Calculated properties

ScPd3Sn (space group Cmcm)
functional: r²SCAN
volume: 16.9 Å³/atom

SrPb3S4 (space group R-3m)
functional: optB86b-vdW
volume: 26.7 Å³/atom

chalcopyrite BeGeN2
functional: r²SCAN
volume: 9.2 Å³/atom

La24In7SbO48 (space group Cm)
functional: HSEsol
volume: 16.1 Å³/atom

NaAg4F5 (space group I4/mmm)
functional: r2SCAN+rVV10
volume: 14.0 Å³/atom

Ca2HoTaO6 (space group P21/c)
functional: HSE06
volume: 13.0 Å³/atom

TiSe5 (space group Cmcm)
functional: r2SCAN+rVV10
volume: 24.4 Å³/atom

CaMgSi2O6 diopside
functional: HSE06
volume: 11.1 Å³/atom
measured: volume = 10.98 Å³/atom (diffraction)

PbSb2Te4 (space group R-3m)
functional: HSE06+D3
volume: 31.1 Å³/atom

WAs2 (space group C2/m)
functional: r²SCAN
volume: 17.0 Å³/atom

SnGeS4 (space group I-4)
functional: r2SCAN+rVV10
volume: 25.3 Å³/atom

BaAg4Ga2 (space group I4/mmm)
functional: r²SCAN
volume: 20.8 Å³/atom

Ni9GaB8 (space group Cmcm)
functional: revTPSS
volume: 8.4 Å³/atom

Sc2Co21B6 (space group Fm-3m)
functional: r²SCAN
volume: 10.1 Å³/atom

CaMoO3 (space group Pnma)
functional: HSE06
volume: 11.8 Å³/atom
measured: volume = 11.84 Å³/atom (diffraction)

Fe7Ti5O18 (space group P1)
functional: r2SCAN+U
volume: 10.5 Å³/atom

Ni5Cu4 (space group P-3m1)
functional: r²SCAN
volume: 10.9 Å³/atom

NdAsTe (space group Pnma)
functional: r2SCAN+rVV10
volume: 27.0 Å³/atom

SrAu5 (space group P6/mmm)
functional: r2SCAN+rVV10
volume: 20.9 Å³/atom
measured: volume = 21.10 Å³/atom (diffraction)

CdZnSi2P4 (space group I-4)
functional: r2SCANh
volume: 20.0 Å³/atom

TiV2C2 (space group Immm)
functional: GGA-PBEsol
volume: 10.8 Å³/atom

Ta2Nb4C5 (space group C2/m)
functional: r²SCAN
volume: 12.2 Å³/atom

Rb12O5F2 (space group C2/m)
functional: r²SCAN
volume: 26.4 Å³/atom

Ca15Bi32SnO64 (space group Cm), spin polarization neglected
functional: r2SCAN+rVV10
volume: 16.9 Å³/atom

PbCu7In8Te16 (space group I-4)
functional: HSEsol
volume: 30.9 Å³/atom

Ca2Fe7O11 (space group C2/m)
functional: r2SCAN+U
volume: 10.7 Å³/atom

InGaBi2 (space group I-42d)
functional: r²SCAN
volume: 35.1 Å³/atom

ZnAlAsS (space group R3m)
functional: r²SCAN
volume: 21.2 Å³/atom

LaSn2 (space group Cmcm)
functional: r2SCAN+rVV10
volume: 29.7 Å³/atom

CeB4 (space group P4/mbm)
functional: GGA-PBEsol
volume: 10.3 Å³/atom
measured: volume = 10.64 Å³/atom (diffraction)

Hf5Ge2Si2 (space group Pnma)
functional: r²SCAN
volume: 18.1 Å³/atom

chalcopyrite MgGeP2
functional: HSEsol
volume: 21.6 Å³/atom